Simulation summary

formula, space group, case, functional, remark, result, lab value
ZrNbO4, "P-4m2, No. 115", "neutral Zr vacancy, 24-atom cell", DFT (PBE), doubtful, electronic density of states near the Fermi level (within about 0.4 eV) 0.000 states/eV per atom, -
(100)-oriented epsilon-Au3In surface, -, 9.4 Å film, DFT (PBEsol), -, E_vac − EF 4.92 eV, -
eta-TiNi3, P63/mmc, "(0001) surface, 14.6 Å film", r2SCAN+rVV10, -, E_vac − EF 5.17 eV, -
In4PN3, "P-43m, No. 215", "neutral In vacancy, 32-atom cell", DFT (PBEsol), -, total spin magnetic moment of the cell 2.926 Bohr magnetons; maximum local spin moment 0.591 Bohr magnetons, -
(100)-oriented ZrCoH3 surface, "Cmcm, No. 63", 3.5 Å film, DFT (PBE), -, total magnetic moment per atom 0.25 μB per atom, -
ZrVN2, "P-3m1, No. 164", "substitutional Ta impurity at the Zr site, under -4.5% of biaxial strain in the (0001) plane (on the ordered crystal's own axes), 1 in 9", optB88-vdW, doubtful: it includes the strain energy of another functional's geometry, energy of substitution 0.20 eV, -
In3PAsSb, -, "thin (100)-oriented layer, about 9 Å thick ({100} on the underlying tetragonal axes)", DFT (PBE), -, EA 4.12 eV, -
ordered Zr0.25Ti0.75O2, "Pm, No. 6", "neutral Ti vacancy (site 2 of 3), 24-atom cell", DFT (PBEsol), -, total spin magnetic moment of the cell 2 Bohr magnetons, -
(001)-oriented WMo2 surface, "Fmmm, No. 69", 13.3 Å film, DFT (LDA), doubtful: it includes the strain energy of another functional's geometry, γ_surf 3.27 J m-2, -
BaMg2Bi2, P-3m1, "As substituting for Bi, 1 in 12", r2SCAN+rVV10, doubtful: it includes the strain energy of another functional's geometry, energy of substitution -0.74 eV, -
InGa3Al2As6, "P3m1, No. 156", "neutral Al self-interstitial, 36-atom cell, from the pure elements", DFT (PBE), doubtful, formation energy E_f 2.70 eV, -
ordered Si0.5Ge0.5, "R3m, No. 160", -, DFT (r2SCAN), -, calculated maximum bandgap in the neighbourhood of the Fermi energy 0.693 eV; calculated energy gap between occupied and unoccupied states 0.693 eV, "Si0.5Ge0.5 (alloy, amorphous): optical gap = 1.43 eV (film, hydrogenated a-Si,Ge:H, about 50 at.% Ge, magnetron sputtered, Tauc plot)"
TiPI, "P3m1, No. 156", "2D sheet, 3 layers", PBE+D3(BJ), doubtful, E_vac − EF 3.68 eV, -
(110)-oriented NbO surface, "Pm-3m, No. 221", 9.9 Å film, DFT (PBEsol), -, E_vac − EF 3.19 eV, -
TiTaAl4, "Amm2, No. 38", "neutral Al vacancy (site 2 of 4), 36-atom cell", DFT (PBE), -, "avg. 1NN radial relaxation around the defect (+ outward, − inward) -0.036 angstrom; largest host-atom relaxation distance 0.110 angstrom", -
TiPdSi2, "P21/m, No. 11", -, DFT (PBEsol), "doubtful: the average over energy may be far from the value at the Fermi level itself, and can even change the other way", electronic density of states near the Fermi level (within about 0.4 eV) 0.415 states/eV per atom, -
Pt3Au2Cu, -, "thin (100)-oriented layer, about 9 Å thick (on the ordered crystal's own axes)", revPBE, -, calculated energy band gap 0.00 eV, -
(110)-oriented diamond cubic Si surface, "Fd-3m, No. 227", "15.5 Å film, hydrogen-capped", DFT (r2SCAN), doubtful: it includes the strain energy of another functional's geometry, surface formation energy with respect to the bulk and H2 molecules 0.149 J m-2, -
(010)-oriented Zr3CN2 surface, "Immm, No. 71", 9.3 Å film, DFT (LDA), -, electronic density of states near the Fermi level (within about 0.2 eV) 0.237 states/eV per atom, -
(111)-oriented L12 PtNi3 surface, "Pm-3m, No. 221", 6.3 Å film, DFT (PBE), -, ⟨dNN⟩ 2.541 angstrom; vertical distance between the film's topmost and bottommost nuclei 4.207 angstrom; minimum interatomic distance 2.525 angstrom, -
NbWS4, "P-6m2, No. 187", "neutral O interstitial, 24-atom cell", PBE+D3(BJ), -, largest host-atom relaxation distance 0.340 angstrom, -
hexagonal close-packed Ti, -, -, MEAM (force field), -, V/N 17.6 Å³/atom, volume = 17.66 Å³/atom (diffraction)
(11-20)-oriented ordered Hg0.5Zn0.5Se surface, "R3m, No. 160", 10.4 Å film, DFT (r2SCAN), -, ⟨dNN⟩ 2.479 angstrom; vertical distance between the film's topmost and bottommost nuclei 9.072 angstrom; minimum interatomic distance 2.397 angstrom, -
ordered AlAs0.5Sb0.5, "P3m1, No. 156", -, DFT (PBEsol), -, lattice parameter along the a axis 4.176 angstrom; c 6.890 angstrom, -